First-principles data

r2SCAN-L predicts that W2RuCu (space group P4/mmm) has a volume of 14 Å³/atom. HSE06 gives ordered ZrCuGe0.5Si0.5Sb (space group P-4m2) an energy of formation of -0.5 eV/atom. HSE06 predicts that Ta (space group Fd-3m) has a volume of 18 Å³/atom. When Ta (P-421m) is measured, the volume is 18.41 Å³/atom (diffraction). SevenNet-l3i5 (machine-learned potential) predicts that V6CoPd (space group Pm-3) has an energy of formation of -0.2 eV/atom. PET-OMat-S (machine-learned potential) gives Sc4CoAu2Ga (space group R-3m) a bulk modulus of 96 GPa. r2SCAN+D3(BJ) gives MgTiN2 (space group R-3m) a mean electron mass of 0.45 m_e. GGA-PBEsol gives RbGaAsH (space group P6_3mc) a bulk modulus of 35 GPa. PBEsol+D3(BJ) gives Ga2Al3BN6 (space group R3) (remark: doubtful: it includes the strain energy of another functional's geometry) an energy of formation of -1.1 eV/atom.